DFT results

At the DFT (PBEsol) level, La3ScO6 (R3) (+0.8% biaxial strain in the (0001) plane) shows a cell parameter a of 5.994 Å, a unit cell dimension c of 16.70 Å, a volumetric mass density of 5.346 g/cm3, an average nearest-neighbor distance ⟨dNN⟩ of 2.227 Å, a shortest La–neighbor distance in the first coordination shell of 2.327 Å and a distance from La to its farthest first-shell neighbor of 2.566 Å.
At the DFT (PBE) level, Ni3HgIn (P63/mmc) shows a cell parameter a of 5.285 Å and a unit cell dimension c of 12.76 Å.
At the DFT (PBEsol) level, Cs2Pb2Cl3Br3 (Pmmm) shows a cell parameter a of 5.595 Å, a unit-cell edge length b of 5.900 Å, a unit cell dimension c of 11.52 Å, a volumetric mass density of 4.481 g/cm3 and an average nearest-neighbor distance ⟨dNN⟩ of 3.087 Å.
At the r2SCAN meta-GGA level, Na2ZnSiO4 (Pc) (-1.2% equibiaxial strain in (001)) shows a cell parameter a of 5.167 Å, a unit-cell edge length b of 5.381 Å, a unit cell dimension c of 8.770 Å, a volumetric mass density of 3.425 g/cm3, an average nearest-neighbor distance ⟨dNN⟩ of 1.833 Å and a shortest Si–neighbor distance in the first coordination shell of 1.636 Å. When Na2ZnSiO4 (Pc) is measured, a = 5.24 Å (diffraction, on the paper's own axes). When unstrained Na2ZnSiO4 (Pc) is measured, the density is 3.4 g/cm³ (single crystal).
According to DFT (PBE), V3Hf2Ta3C8 (Pm) (+3% biaxial strain in the (100) plane) has a cell parameter a of 6.222 Å, a unit-cell edge length b of 4.560 Å, a unit cell dimension c of 7.203 Å, a volumetric mass density of 10.51 g/cm3, an average nearest-neighbor distance ⟨dNN⟩ of 2.148 Å and a shortest C–neighbor distance in the first coordination shell of 2.055 Å.
At the DFT (PBE) level, Ta2W2Mo (I4mm) (+2% equibiaxial strain in (001)) shows a cell parameter a of 3.287 Å, a unit cell dimension c of 15.93 Å, a volumetric mass density of 15.93 g/cm3, an average nearest-neighbor distance ⟨dNN⟩ of 2.796 Å, a shortest Ta–neighbor distance in the first coordination shell of 2.812 Å and a distance from Ta to its farthest first-shell neighbor of 3.287 Å.
According to DFT (PBE), YCo4P12 (Im-3) has a cell parameter a of 7.793 Å.
At the DFT (PBEsol) level, MoFeP (Pnma) (+0.5% uniaxial strain parallel to [001]) shows a cell parameter a of 5.837 Å, a unit-cell edge length b of 3.631 Å, a unit cell dimension c of 6.693 Å, a volumetric mass density of 8.559 g/cm3, an average nearest-neighbor distance ⟨dNN⟩ of 2.274 Å and a shortest P–neighbor distance in the first coordination shell of 2.199 Å.
At the DFT (PBE) level, a two-dimensional structure of GeBiSbTe4 shows a cell parameter a of 4.323 Å, a unit-cell edge length b of 7.504 Å, an average nearest-neighbor distance ⟨dNN⟩ of 3.005 Å, a thickness between the outermost atoms of 11.00 Å, a shortest Te–neighbor distance in the first coordination shell of 2.970 Å and a distance from Te to its farthest first-shell neighbor of 3.260 Å.
At the DFT (PBEsol) level, gamma-LiBO2 shows a cell parameter a of 4.192 Å, a unit cell dimension c of 6.531 Å, a volumetric mass density of 2.879 g/cm3, an average nearest-neighbor distance ⟨dNN⟩ of 1.602 Å, a shortest O–neighbor distance in the first coordination shell of 1.486 Å and a distance from O to its farthest first-shell neighbor of 1.486 Å. Measurements on LiBO2 (I-42d) find a = 4.196, c = 6.511 Å (X-ray diffraction). Measurements on LiBO2 (phase not stated) find a density of 2.18 g/cm³ (298 K, monoclinic).
According to DFT (PBE), GeSiO4 (P21) (+3% uniaxial strain along [100]) has a cell parameter a of 5.232 Å, a unit-cell edge length b of 5.115 Å, a unit cell dimension c of 7.128 Å, a volumetric mass density of 2.868 g/cm3, an average nearest-neighbor distance ⟨dNN⟩ of 1.673 Å and a shortest O–neighbor distance in the first coordination shell of 1.624 Å.
At the r²SCAN+D3(BJ) level, InGa3Se4 (Cm) (-1.6% biaxial strain in the (100) plane) shows a cell parameter a of 16.63 Å, a unit-cell edge length b of 3.754 Å, a unit cell dimension c of 6.517 Å, a volumetric mass density of 5.271 g/cm3, an average nearest-neighbor distance ⟨dNN⟩ of 2.460 Å and a shortest Ga–neighbor distance in the first coordination shell of 2.429 Å.
At the DFT (PBEsol) level, SiWO5 (I4mm) shows a cell parameter a of 4.923 Å, a unit cell dimension c of 8.559 Å, a volumetric mass density of 4.674 g/cm3 and an average nearest-neighbor distance ⟨dNN⟩ of 1.718 Å.
At the DFT (PBEsol) level, GaAlAs2 (P3m1) (+1% equibiaxial strain in (0001)) shows a cell parameter a of 4.051 Å, a unit cell dimension c of 6.571 Å, a volumetric mass density of 4.384 g/cm3, an average nearest-neighbor distance ⟨dNN⟩ of 2.473 Å, a shortest Ga–neighbor distance in the first coordination shell of 2.475 Å and a distance from Ga to its farthest first-shell neighbor of 2.480 Å.
According to DFT (PBEsol), TiIrPb (P-62m) (at 2 GPa) has a cell parameter a of 6.760 Å, a unit cell dimension c of 4.158 Å, a volumetric mass density of 13.54 g/cm3, an average nearest-neighbor distance ⟨dNN⟩ of 2.704 Å and an average Ir-site bond length (12 nearest neighbors) of 2.956 Å.
At the PBE+U level, AgNiW2O8 (C2/c) shows a cell parameter a of 9.634 Å, a unit-cell edge length b of 11.83 Å, a unit cell dimension c of 5.097 Å and a conventional unit-cell parameter β of 92.70 deg.
According to DFT (PBE), Pt3PdSi4 (Pm) (-1.6% equibiaxial strain in (001)) has a cell parameter a of 5.557 Å, a unit-cell edge length b of 3.535 Å, a unit cell dimension c of 6.127 Å, a volumetric mass density of 11.09 g/cm3, an average nearest-neighbor distance ⟨dNN⟩ of 2.435 Å and a shortest Pd–neighbor distance in the first coordination shell of 2.437 Å.
At the DFT (PBE) level, Ga2AlN3 (Cm) shows a cell parameter a of 11.73 Å, a unit-cell edge length b of 3.187 Å, a unit cell dimension c of 7.566 Å, a volumetric mass density of 5.068 g/cm3, an average nearest-neighbor distance ⟨dNN⟩ of 1.931 Å and a conventional unit-cell parameter β of 105.1 deg.
According to DFT (PBE), NdCo2Ag7 (I4/mmm) has a cell parameter a of 4.422 Å and a unit cell dimension c of 20.63 Å.
At the DFT (PBEsol) level, TiZrO4 (P-4m2) (at a pressure of 3 GPa) shows a cell parameter a of 3.467 Å, a unit cell dimension c of 5.103 Å, a volumetric mass density of 5.498 g/cm3, an average nearest-neighbor distance ⟨dNN⟩ of 1.981 Å and an average Ti-site bond length (4 nearest neighbors) of 1.952 Å. In experiments on TiZrO4 (orthorhombic, Pbcn) at ambient pressure, the density is 5.06 g/cm³.
At the PBE+D3(BJ) level, ZnSnO2 (P21/m) (at 9 GPa) shows a cell parameter a of 4.620 Å, a unit-cell edge length b of 3.253 Å, a unit cell dimension c of 7.104 Å, a volumetric mass density of 6.759 g/cm3 and an average nearest-neighbor distance ⟨dNN⟩ of 2.034 Å.
According to DFT (PBEsol), PbSn (F222) has a cell parameter a of 3.205 Å, a unit-cell edge length b of 8.451 Å, a unit cell dimension c of 42.99 Å, a volumetric mass density of 9.296 g/cm3, an average nearest-neighbor distance ⟨dNN⟩ of 3.093 Å and a shortest Pb–neighbor distance in the first coordination shell of 3.100 Å.
At the DFT (PBEsol) level, PbGe4 (I-4m2) (+1.2% equibiaxial strain in (001)) shows a cell parameter a of 4.230 Å, a unit cell dimension c of 29.64 Å, a volumetric mass density of 6.235 g/cm3, an average nearest-neighbor distance ⟨dNN⟩ of 2.548 Å, a shortest Pb–neighbor distance in the first coordination shell of 2.692 Å and a distance from Pb to its farthest first-shell neighbor of 2.694 Å.
At the DFT (PBE) level, Ga6PAs5 (Cm) (-2.25% equibiaxial strain in (001)) shows a cell parameter a of 6.830 Å, a unit-cell edge length b of 11.83 Å, a unit cell dimension c of 7.030 Å, a volumetric mass density of 5.091 g/cm3, an average nearest-neighbor distance ⟨dNN⟩ of 2.414 Å and a shortest Ga–neighbor distance in the first coordination shell of 2.368 Å.
At the PBE+D3(BJ) level, MoSSe (P-6m2) (-2.4% biaxial strain in the (0001) plane) shows a cell parameter a of 3.133 Å, a unit cell dimension c of 12.51 Å, a volumetric mass density of 6.461 g/cm3, an average nearest-neighbor distance ⟨dNN⟩ of 2.450 Å, a shortest Mo–neighbor distance in the first coordination shell of 2.396 Å and a distance from Mo to its farthest first-shell neighbor of 2.503 Å.
At the DFT (PBE) level, Ti2MoAlC2 (P63mc) (at a pressure of 5 GPa) shows a cell parameter a of 3.025 Å, a unit cell dimension c of 18.38 Å, a volumetric mass density of 5.532 g/cm3, an average nearest-neighbor distance ⟨dNN⟩ of 2.206 Å, a shortest Al–neighbor distance in the first coordination shell of 2.777 Å and a distance from Al to its farthest first-shell neighbor of 3.025 Å.
At the DFT (PBEsol) level, Si2N2O (Cmc21) (at 16 GPa) shows a cell parameter a of 8.548 Å, a unit-cell edge length b of 5.139 Å, a unit cell dimension c of 4.673 Å, a volumetric mass density of 3.242 g/cm3, an average nearest-neighbor distance ⟨dNN⟩ of 1.652 Å and a shortest O–neighbor distance in the first coordination shell of 1.620 Å. Measurements on Si2N2O (Cmc21) find a = 8.872, b = 5.492, c = 4.849 Å (diffraction, on the paper's own axes). Measurements on Si2N2O (sinoite, Cmc21) at ambient pressure find a density of 2.84 g/cm³.
At the r2SCAN meta-GGA level, TiNb2Mo5 (Cm) (-2.4% equibiaxial strain in (001)) shows a cell parameter a of 9.343 Å, a unit-cell edge length b of 4.397 Å, a unit cell dimension c of 6.484 Å, a volumetric mass density of 9.361 g/cm3, an average nearest-neighbor distance ⟨dNN⟩ of 2.686 Å and a shortest Nb–neighbor distance in the first coordination shell of 2.671 Å.
According to DFT (PBEsol), Hf3P2S3 (P-62m) (+2.4% uniaxial strain parallel to [11-20]) has a cell parameter a of 7.016 Å, a unit cell dimension c of 3.485 Å, a volumetric mass density of 7.627 g/cm3, an average nearest-neighbor distance ⟨dNN⟩ of 2.536 Å, a shortest P–neighbor distance in the first coordination shell of 2.760 Å and a distance from P to its farthest first-shell neighbor of 2.804 Å.
According to r2SCAN meta-GGA, Ta5NbC3 (Cm) (-2% equibiaxial strain in (100)) has a cell parameter a of 16.42 Å, a unit-cell edge length b of 3.053 Å, a unit cell dimension c of 4.847 Å, a volumetric mass density of 14.13 g/cm3, an average nearest-neighbor distance ⟨dNN⟩ of 2.165 Å and a shortest C–neighbor distance in the first coordination shell of 2.160 Å.
According to DFT-LDA, Ag2Cu3AuSn2 (Pm) (-1% equibiaxial strain in (001)) has a cell parameter a of 4.902 Å, a unit-cell edge length b of 4.413 Å, a unit cell dimension c of 5.757 Å, a volumetric mass density of 11.21 g/cm3, an average nearest-neighbor distance ⟨dNN⟩ of 2.713 Å and a shortest Cu–neighbor distance in the first coordination shell of 2.666 Å.
At the DFT (PBE) level, NbMoN2 (P63/mmc) (-3% equibiaxial strain in (0001)) shows a cell parameter a of 2.802 Å, a unit cell dimension c of 11.74 Å, a volumetric mass density of 9.024 g/cm3, an average nearest-neighbor distance ⟨dNN⟩ of 2.154 Å, a shortest N–neighbor distance in the first coordination shell of 2.123 Å and a distance from N to its farthest first-shell neighbor of 2.248 Å.